Calculated properties

| Crystal | Symmetry | System | Functional | Remark | Result | experimental value |
|---|---|---|---|---|---|---|
| Al4P2S3 | P-6m2 | - | PBE+D3 | doubtful | density of states N(E) averaged over approximately EF ± 0.4 eV 0.180 states/eV per atom | - |
| MgZn2S2Se | No. 156 | I_{Se} center, biaxially strained by +1.5% in the ordered crystal's own (0001) plane, 1 out of 4 | RPBE | - | energy of substitution 1.9 eV | - |
| PbSnSeTe | R3m | (11-20) surface, 6.6 Å film | DFT-PBEsol | - | ionization energy 4.4 eV | - |
| 3R-niobium diselenide | - | - | PBE+D3(BJ) | - | volume 21 Å3/atom | volume 21.62 Å³/atom (diffraction) |
| L21 MnNi2Sb(1 1 0) surface | - | film thickness 6.3 Å | DFT-PBEsol | - | mean NN distance 2.520 Å; height difference between the highest and lowest nuclei in the film 4.607 Å; closest atom–atom distance 2.473 Å | - |
| InGa3S4 | - | two-dimensional crystal | DFT-r2SCAN | - | formation enthalpy -0.7 eV/atom | - |
| HZO(0 1 0) surface | No. 7 | film thickness 15.7 Å | DFT-r2SCAN | - | E_surf 1.5 J/m^2 | - |
| SiGe | P3m1 | (11-20) surface, 6.0 Å film, hydrogen-capped | rev-vdW-DF2 | - | electron affinity (EA) 3.3 eV | - |
| W2PtAl5 | No. 123 | Ge_{Al} center (next to 8 Al and 4 W), sublattice concentration 1/20 | DFT-PBEsol | doubtful: the average over energy may be far from the value at the Fermi level itself, and can even change the other way | density of states N(E) averaged over approximately EF ± 0.4 eV 0.544 states/eV per atom | - |
| Ta2W2CN3(11-20) surface | No. 156 | film thickness 7.3 Å | DFT-PBEsol | - | mean NN distance 2.104 Å; height difference between the highest and lowest nuclei in the film 5.746 Å; closest atom–atom distance 2.023 Å | - |
| Ca3SSe2(11-20) surface | No. 187 | film thickness 8.2 Å | revPBE+D3(BJ) | - | computed smallest direct gap 2.444 eV | - |
| monoclinic GaAlO3 | C2/m | Cl substituting for O (next to 3 Al and 1 Ga), 16.7% Cl | PBE+D3(BJ) | doubtful: the k-mesh, or the interpolation on it, may be too coarse | cell spin magnetic moment 0.104 Bohr magnetons; largest atomic spin magnetic moment 0.012 Bohr magnetons | - |
| HfZrTi4N6 | No. 12 | C_{N} center (next to 1 Hf, 3 Ti and 2 Zr), doped with 16.7% carbon | DFT-r2SCAN | - | density of states N(E) averaged over approximately EF ± 0.4 eV 0.351 states/eV per atom | - |
| ferroelectric lithium tantalate | No. 161 | Mn_{Li} center, sublattice concentration 1/8 | DFT-PBE | - | cell length a 5.230 Å; length of lattice vector c 13.95 Å; average distance from the impurity site to the 6 nearest atoms 2.225 Å; volumetric strain based on volume per atom 1.594 % | - |
| 4H-tin disulfide | No. 186 | two-dimensional crystal, thickness 1 layer | optB86b-vdW | - | computed bandgap 1.5 eV | bulk SnS2 (4-layer polytype, P63mc): band gap 2.22 eV (optical absorption) |
| SrCu2O3(1 0 0) surface | No. 59 | film thickness 5.9 Å | DFT-PBEsol | - | density of states N(E) averaged over approximately EF ± 0.2 eV 0.636 states/eV per atom | - |
| ThCu2Ge2 | - | (100)-oriented film, thickness ≈ 8 Å, indices referred to the ordered cell, Au substituted for the outermost Cu | DFT-PBEsol | - | WF 4.5 eV | - |
| CdZn2S2Se | P3m1 | (11-20) surface, 3.9 Å film | HSE06@PBE | - | electron affinity (EA) 3.3 eV | - |
| palladium silicide | No. 157 | Bi_{Si} center (site 2 of 2), sublattice concentration 1/9 | DFT-PBEsol | doubtful | energy of substitution 3.2 eV | - |
| In3Ga2PAs4 | No. 160 | - | PET-OMat-S (machine-learned potential) | - | lowest optical-branch frequency at the BZ center (negative for an imaginary mode) 32.08 cm⁻¹ | - |
| Zr2Ag(0 0 1) surface | No. 139 | film thickness 17.9 Å | DFT-PBEsol | - | WF 3.8 eV | - |
| NbMoAs2 | No. 164 | - | TPSS | - | density of states N(E) averaged over approximately EF ± 0.4 eV 0.462 states/eV per atom | - |
| Mg2Ag(0 0 1) surface | No. 139 | film thickness 20.2 Å | PBE+D2 | doubtful: the k-mesh, or the interpolation on it, may be too coarse | density of states N(E) averaged over approximately EF ± 0.2 eV 0.283 states/eV per atom | - |
| Sc2O2Se | No. 139 | neutral Se_{i} center, relative to the pure elements, supercell of 25 atoms | DFT-PBEsol | - | formation enthalpy 0.5 eV | - |
| MnP-type nickel monosilicide(0 1 0) surface | No. 62 | film thickness 8.5 Å | CHGNet 0.3.0 (machine-learned potential) | - | E_surf 1.3 J/m^2 | - |
| GaAlSb2 | P-4m2 | - | DFT-PBEsol | - | computed bandgap 0.6 eV | - |
| InGa3Al2P6 | No. 156 | - | DFT-PBE | - | elastic tensor component C13 33.81 GPa; elastic tensor component C33 163.7 GPa; elastic tensor component C44 35.95 GPa; Voigt-Reuss-Hill Poisson ratio ν_VRH 0.253; empirically estimated Vickers hardness 6.666 GPa | - |
| NaBiSeTe | R3m | (11-20) surface, 4.4 Å film | DFT-PBE | - | computed smallest direct gap 1.942 eV | - |
| NbWS4 | No. 6 | two-dimensional crystal, thickness 1 layer | rev-vdW-DF2 | - | formation enthalpy -1.1 eV/atom | - |
| InGaMgO4 | R3m | Cd substituting for In, 1 in 4 | DFT-PBEsol | - | energy of substitution 3.0 eV | - |
| HfZrN2 | No. 123 | - | PET-OMAD-S (machine-learned potential) | - | lowest optical-branch frequency at the BZ center (negative for an imaginary mode) 171.7 cm⁻¹ | - |
| MgAl2 | P-3m1 | neutral Mg interstitial, 24-atom cell | DFT-PBEsol | - | density of states N(E) averaged over approximately EF ± 0.4 eV 0.397 states/eV per atom | - |